tetragonal CaO2 (space group I4/mmm) was studied in LDA, where its computed min. direct gap equals 2.742 eV. Within PET-MAD-S 1.6 (machine-learned potential), orthorhombic AsGaPSb (space group Pmm2, no. 25) (remark: without LO-TO splitting) is found to have a maximum zone-center phonon frequency (no LO-TO splitting) of 279 cm^-1. monoclinic Cu₃In₅ (space group Pm, no. 6) was studied in PBEsol, where its enthalpy of formation equals 0.1 eV/atom. cubic Ba₂NbO₆Y (space group Fm3̄m, no. 225) (under biaxial strain of -2% in the (111) plane) was studied in PET-OMAD-S (machine-learned potential), where its mean atomic volume equals 15 Å³/atom. In the lab, unstrained Ba2NbO6Y (Fm-3m) shows a volume of 14.99 Å³/atom (diffraction). rhombohedral MgSe₂Zn (space group R3m, no. 160) (at 4.5 gigapascals) was studied in r²SCAN, where its computed bandgap equals 2.5 eV. hexagonal Mo₂NbS₈W (space group P6̄m2, no. 187) was studied in PBE+D3(BJ), where its ρ equals 5.706 g/cm³, its mean nearest-neighbor separation equals 2.417 Å, its lattice parameter a equals 3.186 Å, its unit-cell edge length c equals 24.00 Å and its average W-site bond length (6 nearest neighbors) equals 2.414 Å. orthorhombic NbO₈Ti₃ (space group Immm, no. 71) was studied in PET-OMat-S (machine-learned potential), where its lowest zone-centre optic mode frequency (negative when imaginary) equals 74.45 cm^-1. Within GFN1-xTB (tight binding), monoclinic BGaIn₄N₆ (space group Cm, no. 8) is found to have a mean atomic volume of 14 Å³/atom. trigonal N₃Sc₂Y (space group P3̄m1, no. 164) was studied in MACE-MPA-0 (machine-learned potential), where its bulk modulus K equals 187 GPa. trigonal Cd₂S₂SeZn (space group P3m1, no. 156) (uniaxial strain ∥ [112̄0]: +3.6%) was studied in SevenNet-0 (machine-learned potential), where its strain energy per atom equals 4.541 meV per atom and its longitudinal stress in uniaxial tension (+) or compression (−) equals 1.620 GPa. cubic Ag₃Zn (space group Pm3̄m, no. 221) was studied in TPSS, where its mean atomic volume equals 16 Å³/atom. Within PBE, Cs2PbZnBr6 (space group I4/m) is found to have a mean atomic volume of 36 Å³/atom. tetragonal CHfNTi (space group P4/mmm, no. 123) (cell parameters taken from HfZrCN) was studied in MS2, where its density of states within about 0.2 eV of the Fermi energy equals 0.308 states/eV per atom and its ⟨v_F⟩ equals 6.565 10⁵ m/s. Within PBEsol, ReNiGe (space group F-43m) is found to have a net spin moment of 0.3 μB/atom. rhombohedral N₂SnZn (space group R3m, no. 160) was studied in PBE+D3(BJ) (remark: without LO-TO splitting), where its maximum zone-center phonon frequency (no LO-TO splitting) equals 616 cm^-1. spinel Cr₂MnS₄ was studied in HSEsol (remark: not the ground state), where its largest atomic spin magnetic moment equals 4.414 μB. In experiments on it, the ordered moment is 4.7 μB (powder, for Mn, 4.2 K, neutron diffraction). rhombohedral Li₂NbO₆Ta (space group R3, no. 146) (under biaxial strain of -1.2% in the (0001) plane) was studied in PBE0@PBE, where its computed bandgap equals 6.7 eV. Na2PtH6 (space group Fm-3m) was studied in HSE06@PBE, where its computed bandgap equals 4.4 eV. Within RPBE, C3Si (space group P-4m2) (+1% biaxial strain in the (001) plane) is found to have a lowest zone-centre optic mode frequency (negative when imaginary) of 471.9 cm^-1 and an ε_∞ (isotropic average) of 7.192. monoclinic HfPtS₄ (space group C2/m, no. 12) was studied in r²SCAN, where its electron effective mass equals 0.40 m_0. W2MoSi6 (space group C222) (+1.2% biaxial strain in the (100) plane) was studied in PBEsol, where its strain energy per atom equals 6.058 meV per atom and its average of the two in-plane principal stresses (tension taken as positive) equals 6.032 GPa. Within LDA, cubic GaIn₃N₄ (space group P4̄3m, no. 215) is found to have an enthalpy of formation of -0.3 eV/atom. Within LDA, ZnSiO3 (space group Ibam) (+1% uniaxial strain along [010], other dimensions held) is found to have an electron effective mass of 0.45 m_0. Within rev-vdW-DF2, monoclinic S₂SeSn₄Te (space group Pm, no. 6) is found to have a minimum first-shell distance around S of 2.619 Å and a distance from sulfur to the furthest atom in its first coordination sphere of 2.712 Å. Within r²SCAN, cubic GeLi₃ (space group Fm3̄m, no. 225) (cell parameters taken from In₃Ge) is found to have a ⟨v_F⟩ of 5.708 10⁵ m/s. Within PET-OMat-S (machine-learned potential), trigonal Ba₂Fe₃LaO₉ (space group P3̄m1, no. 164) (uniaxial strain ∥ [112̄0]: -1%) is found to have a strain energy per atom of 0.820 meV per atom and a longitudinal stress in uniaxial tension (+) or compression (−) of -2.117 GPa. fluorite-type Al₂Au was studied in r²SCAN, where its density of states within about 0.2 eV of the Fermi energy equals 0.290 states/eV per atom and its ⟨v_F⟩ equals 11.35 10⁵ m/s. monoclinic CNbTa (space group Pm, no. 6) was studied in r²SCAN, where its density of states within about 0.4 eV of the Fermi energy equals 0.310 states/eV per atom. RbLiTa2O6 (space group Amm2) (-2% biaxial strain in the (001) plane) was studied in revPBE, where its electron effective mass equals 0.54 m_0. Sb2SeTe2 (space group R3m) (+0.5% uniaxial strain along [1-100]) was studied in HSE06, where its computed bandgap equals 0.3 eV. In experiments on unstrained Sb2SeTe2 (alloy, R-3m), the band gap is 0.24 eV (300 K, infrared transmission). monoclinic O₄SiTi (space group P2, no. 3) was studied in PBEsol, where its lowest zone-centre optic mode frequency (negative when imaginary) equals 29.96 cm^-1. orthorhombic CuNi₂Ru (space group Cmmm, no. 65) (cell parameters taken from CoNi₂Cu) was studied in PBE (remark: doubtful), where its net spin moment equals 0.0 μB/atom.